DFT results

* rubidium potassium chromium oxide (Rb2K4Cr2O7) [P21/c]: PBE+U net magnetic moment μ 0.00 μ_B/atom
* K3 O6 Sb1 V2 [C2/m]: r²SCAN net magnetic moment μ 0.00 μ_B/atom
* FeMn2CSn [P4/mmm]: PBEsol net magnetic moment μ 0.58 μ_B/atom
* Ag-Co-Al compound Ag2CoAl [Fm-3m]: PBE net magnetic moment μ 0.35 μ_B/atom
* Li4 Mn1 O12 Te3 [P2]: r²SCAN net magnetic moment μ 0.15 μ_B/atom
* strontium titanium manganese sulfide (Sr2TiMnS6) [Fm-3m]: TPSS net magnetic moment μ 0.30 μ_B/atom
* chromium niobium oxide (CrNbO4) [Cmcm]: PBEsol (remark: not the ground state) net magnetic moment μ 0.50 μ_B/atom
* LaMn2Ge2 [I4/mmm], -4.5% biaxial strain in the (001) plane, other dimensions held: PBEsol net magnetic moment μ 0.76 μ_B/atom [measured: unstrained LaMn2Ge2 (ThCr2Si2 type, I4/mmm): saturation moment per atom = 0.6 μB (powder, 4.2 K, at 20 kOe, Faraday method)]
* Ti-Co-Ni compound TiCo2Ni [P4/mmm], -0.8% isotropic strain within the (100) plane: PBEsol net magnetic moment μ 0.40 μ_B/atom
* barium strontium vanadium oxide (Ba2Sr2V2O9) [P63/m]: r²SCAN net magnetic moment μ 0.00 μ_B/atom
* Fe-Ga-Bi compound Fe3GaBi [R-3m], -1.6% isotropic strain within the (0001) plane: PBEsol net magnetic moment μ 1.23 μ_B/atom
* Co-Ag-Cu compound CoAg2Cu [Pmm2], at p = 3 GPa: PBE net magnetic moment μ 0.40 μ_B/atom
* Fe-Co-Ni compound Fe5Co4Ni [P4/mmm]: LDA net magnetic moment μ 2.05 μ_B/atom [measured: Fe5Co4Ni (alloy, Im-3m): saturation moment per atom = 2.126 μB (300 K, VSM saturation at room temperature)]
* lanthanum cadmium manganese oxide (La2CdMnO6) [R-3]: PBE+U net magnetic moment μ 0.30 μ_B/atom
* manganese nickel gold antimonide (Mn2NiAuSb2) [R3m]: RPBE net magnetic moment μ 1.49 μ_B/atom
* Fe5Co3 [Im-3m]: LDA net magnetic moment μ 2.24 μ_B/atom